vdW-DF-C09 run on orthorhombic BPSe4 (P222), arsenic-for-selenium substitution (AsSe) (site 1 of 2), 1 of 32 replaced (remark: doubtful: it includes the strain energy of another functional's geometry) finished: substitution energy = 0.8 eV
LDA run on GaAl2BP4 (P3m1), Si substituting for B, 1 in 4 finished: calculated gap between filled and empty levels = 0.000 eV
r2SCAN run on A15 V3Pd (Pm-3n), Ca substituting for V, 8.33% Ca finished: density of states within about 0.4 eV of the Fermi level = 1.126 states/eV per atom
PBEsol run on tetragonal O4PbZr (I41md), (100) surface, film thickness 10.4 Å finished: surface energy = 0.9 J/m2
r2SCAN run on hexagonal BaGa2Ir (P63/mmc) finished: lattice constant a = 4.297 Å, lattice constant c = 11.85 Å, density = 8.221 g/cm³, mean distance to the nearest neighbour = 2.771 Å, shortest distance between two atoms = 2.548 Å
MS-B86bl run on tetragonal AlMoNi2 (P4/mmm), (110) surface, film thickness 3.8 Å finished: work function = 4.3 eV
PBEsol run on orthorhombic AuGeY (Cmcm) finished: volume = 21 Å³/atom [experiment: AuGeY (P63mc): volume = 20.52 Å³/atom (diffraction)]
HSE06+D3(BJ) run on triclinic BiSb5Se6Te3 (P1), neutral tellurium monovacancy (VTe) (next to 1 Bi and 5 Sb), supercell size: 30 atoms finished: calculated widest gap near the Fermi level = 0.853 eV, calculated gap between filled and empty levels = 0.853 eV
LDA run on beta1-Ni3Si, palladium-for-silicon substitution (PdSi), 1 of 8 replaced finished: density of states within about 0.4 eV of the Fermi level = 0.962 states/eV per atom, net spin moment of the cell = 0.009 μB, largest spin moment on one atom = 0.000 μB
HSE06 run on orthorhombic Sc3Se2Si (Immm), sulfur-for-selenium substitution (SSe), S doping level: 25% finished: density of states within about 0.4 eV of the Fermi level = 0.268 states/eV per atom
r2SCAN run on La6P3As2Bi (C2/m), neutral P-on-As antisite, 36-atom cell finished: mean outward shift of the defect site's first shell of neighbours = -0.032 Å, largest shift of a host atom = 0.038 Å
optPBE-vdW run on monoclinic PtS4Sn2Te4Ti (Cm) finished: formation energy = -0.5 eV/atom
HISS run on Rh2S3 (Pbcn) finished: calculated band gap = 1.6 eV [experiment: band gap = 0.8 eV (orthorhombic, thermal gap)]
r2SCAN run on rhombohedral Co4Ir3 (R-3m), (11-20) surface, film thickness 5.2 Å finished: surface energy = 2.6 J/m2
HSE06 run on tetragonal BaO6Ru2Sr (I-42m), niobium-for-ruthenium substitution (NbRu), 1 of 6 replaced finished: net spin moment of the cell = 9 μB, largest spin moment on one atom = 1.240 μB
SevenNet-l3i5+D3(BJ) (machine-learned potential) run on cubic Cl6Cs2Th (Fm-3m), rubidium-for-cesium substitution (RbCs), 1 of 8 replaced finished: substitution energy = 0.2 eV